DFT results

formula & symmetry & measured & functional & remark & ΔEf [eV/atom] \\
\hline
BaWN3 & C2/m & - & optB86b-vdW & doubtful: it includes the strain energy of another functional's geometry & -0.77 \\
ZnGa2GeO6 & P-3m1 & - & rVV10 & - & -1.68 \\
FeCo2Mg4 & I4/mmm & - & MACE-MPA-0 (machine-learned potential) & - & 0.27 \\
In2Ni2Te & P-6m2 & - & LDA & - & 0.02 \\
Lu2ZrIn & P4/mmm & - & PBEsol & - & -0.23 \\
La4NiPt3Si4 & C2 & - & PBEsol & - & -1.05 \\
tetragonal WO3 & P4/nmm & WO3 (P21/c): formation enthalpy = -842.9 kJ/mol & HSE06 & - & -2.12 \\
LaMnSbO6 & P312 & - & HSE06 & - & -2.21 \\
ScNiAl & P6_3/mmc & - & HSE06 & doubtful: it includes the strain energy of another functional's geometry & -0.59 \\
ordered PtCo2Al0.5Ga2.5 & I4/mmm & - & HSE06 & - & -0.32 \\
Sc2CdO4 & R3m & - & LDA & doubtful: it includes the strain energy of another functional's geometry & -3.12 \\
ordered In0.4Al0.6P0.2As0.8 & I-4m2 & - & r2SCAN+D3(BJ)-ATM & doubtful: it includes the strain energy of another functional's geometry & -0.51 \\